| Compound | Space group | System | Method | Remark | Result | lab value |
|---|---|---|---|---|---|---|
| stannite Cu2CdGeTe4 | - | +1.2% biaxial strain in the (001) plane | HSE06 | - | computed direct gap E_g,dir 0.676 eV; E(ε) − E(0) 1.577 meV/atom; average in-plane stress (tensile positive) 0.738 GPa | - |
| rhombohedral Cd7PbS7Se | R3m, #160 | - | r²SCAN | - | computed direct gap E_g,dir 1.364 eV | - |
| orthopyroxene magnesium metagermanate | - | -2.25% biaxial strain in the (001) plane, other dimensions held | r2SCAN+D3(BJ)-ATM | - | computed direct gap E_g,dir 4.090 eV | unstrained MgGeO3 (Pbca): optical gap = 5.68 eV (polycrystal, 295 K, diffuse reflectance) |
| rhombohedral ordered Cs0.75K0.25F | R3m, #160 | - | AM05 | - | computed direct gap E_g,dir 5.186 eV | - |
| hexagonal YSH | P-6m2, #187 | - | HSE06 | - | computed direct gap E_g,dir 3.032 eV | - |
| rhombohedral InAl4N2P3 | R3m, #160 | +1% biaxial strain in the (0001) plane | B1WC | - | computed direct gap E_g,dir 0.731 eV | - |
| hexagonal InGaS3 | P63/mmc, #194 | - | HSEsol | - | computed direct gap E_g,dir 0.796 eV | InGaS3 (P61): band gap = 2.73 eV (imaging spectroscopic ellipsometry) |
| monoclinic W3CrO12 | Cm, #8 | - | rSCAN | doubtful: the cells may differ in a second way, such as a distortion that only some of them made, so their differences needn't come from the stated change | computed direct gap E_g,dir 1.488 eV | - |
| rhombohedral MgCd3S2Se2 | R-3m, #166 | - | HSE06 | - | computed direct gap E_g,dir 1.195 eV | - |
| rhombohedral In2Al5As4P3 | R3m, #160 | - | PBE0-1/3 | - | computed direct gap E_g,dir 3.039 eV | - |
| orthorhombic CsNa2CdF5 | Immm, #71 | - | HSE06 | - | computed direct gap E_g,dir 6.477 eV; median of the optical transition energies 15.41 eV | - |
| rhombohedral ZnHfO3 | R-3c, #167 | - | HSE06 | - | computed direct gap E_g,dir 5.301 eV; directional harmonic mean hole mass ⟨1/m_h*⟩⁻¹ 1.315 m₀ | - |